Calculated properties

With LDA, we obtain for Ruddlesden-Popper Ba4Sn3O10 (stress-free, space group I4/mmm, the ideal Ruddlesden-Popper cell's axes a ≤ b) (remark: this method missed its lab check) a lattice constant a of 4.095 Å, a lattice constant b of 4.095 Å, a lattice constant c of 29.381 Å and a volume per formula unit of 246.40 Å³.
With PBEsol, we obtain for hexagonal AlN (layered, basal planes fixed flat) with site occupancies of 8.33% Ca (cation) and 8.33% O (anion) (zero stress, one Al₄₄Ca₄N₄₄O₄ special quasirandom structure (SQS)) (remark: not checked against measurements) a lattice constant a of 3.342 Å and a lattice constant c of 4.238 Å.
Calculations on polar orthorhombic (Pca21) HfO2 with Al on 6.25% of the cation sites and compensating vacancies on 1.56% of the O sites, with the dopants filling adjacent cation planes in turn, normal to the polar phase's c axis (stress-free, Hf30Al2O63 cell) with r2SCAN+rVV10 (remark: not checked against measurements) yield a lattice constant a of 5.221 Å, a lattice constant b of 5.005 Å and a lattice constant c of 5.034 Å.
Calculations on layered hexagonal (held flat) GaN with compensating vacancies on 2.08% of the cation sites and compensating vacancies on 2.08% of the N sites (stress-free, Ga47N47 cell) with LDA yield a lattice constant a of 3.287 Å and a lattice constant c of 4.652 Å.
Calculations on YRe₄Si₂ [P4₂/mnm] with r2SCAN yield a lattice constant a of 7.360 Å and a lattice constant c of 4.124 Å.
Calculations on polar orthorhombic (Pca21) Hf0.5Zr0.5O2 with La on 6.25% of the cation sites and compensating vacancies on 1.56% of the O sites ((111) film at +2% biaxial strain, one quasi-random Hf15Zr15La2O63 cell) with LDA (remark: not checked against measurements) yield a lattice constant a of 5.263 Å, a lattice constant b of 5.065 Å and a lattice constant c of 5.091 Å.
With r2SCAN, we obtain for wurtzite AlN with Mg on 16.7% of the cation sites and Hf on 16.7% of the cation sites ((0001) film at -2% biaxial strain, one quasi-random Al32Mg8Hf8N48 cell) (remark: not checked against measurements) a lattice constant a of 3.175 Å and a lattice constant c of 5.141 Å.
Calculations on polar orthorhombic (Pca21) HfO2 with Er on 18.8% of the cation sites and compensating vacancies on 4.69% of the O sites (stress-free, one quasi-random Hf26Er6O61 cell) with r2SCAN (remark: not checked against measurements; the polar phase is strongly distorted) yield a lattice constant a of 5.219 Å, a lattice constant b of 5.103 Å and a lattice constant c of 5.128 Å.
With LDA, we obtain for rock-salt Al₀.₆₇Sc₀.₃₃N co-doped with 8.33 at.% Mg and 8.33 at.% Ti (cation basis) (zero stress, one Al₂₄Sc₁₆Ti₄Mg₄N₄₈ special quasirandom structure (SQS)) (remark: not checked against measurements) a lattice constant a of 4.209 Å.
Calculations on gadolinium-doped wurtzite Al₀.₈₃Sc₀.₁₇N (12.5% of cation sites) (zero stress, one Al₃₄Sc₈Gd₆N₄₈ special quasirandom structure (SQS)) with r2SCAN+rVV10 (remark: not checked against measurements) yield a lattice constant a of 3.282 Å and a lattice constant c of 5.070 Å.
With r2SCAN+rVV10, we obtain for perovskite-structured SrTiO₃ ((110)-oriented film under +0.5% biaxial strain, space group P1, pseudocubic setting with a ≤ b) (remark: not checked against measurements; its symmetry isn't settled) a lattice constant a of 3.899 Å, a lattice constant b of 3.903 Å, a lattice constant c of 3.917 Å, a volume per formula unit of 59.60 Å³, a mean bond angle at the anions that join octahedra of 172.8 degrees and a largest deviation of a cell angle from 90° of 0.5 degrees.
Calculations on MgNi₂P [Pnma] (axis convention c < b < a) with r2SCAN yield a lattice constant a of 6.405 Å, a lattice constant b of 6.294 Å and a lattice constant c of 4.978 Å. Experiment gives it a = 6.477, b = 6.364, c = 5.001 Å (Guinier X-ray powder diffraction, on the paper's own axes).
Calculations on polar orthorhombic (Pca21) Hf₀.₅Zr₀.₅O₂ with Sr on 3.12% of the cation sites and compensating vacancies on 1.56% of the O sites ((001)-oriented film at -3% biaxial strain, single Zr₁₆Hf₁₅SrO₆₃ special quasirandom structure) with LDA (remark: not checked against measurements) yield a lattice constant a of 5.051 Å, a lattice constant b of 4.853 Å and a lattice constant c of 5.151 Å.
With r2SCAN, we obtain for C54 TiSi₂ [Fddd] (cell axes in order of increasing length a, b, c) a lattice constant a of 4.7789 Å, a lattice constant b of 8.228 Å and a lattice constant c of 8.5215 Å. Measurements on it find a = 4.8, b = 8.268, c = 8.552 Å (diffraction, on the paper's own axes).
Calculations on zb-AlN:Sc with Sc on 45.8% of cation sites (zero stress, one Al₂₆Sc₂₂N₄₈ special quasirandom structure (SQS)) with PBEsol yield a lattice constant a of 4.590 Å.
With HSE06, we obtain for cation-codoped polar orthorhombic Hf₀.₅Zr₀.₅O₂ containing Ge (6.25% of cation sites) and Ti (6.25% of cation sites) (zero stress, one Hf₁₄Zr₁₄Ge₂Ti₂O₆₄ special quasirandom structure (SQS)) (remark: not checked against measurements; the polar phase is strongly distorted) a lattice constant a of 5.340 Å, a lattice constant b of 4.997 Å and a lattice constant c of 5.062 Å.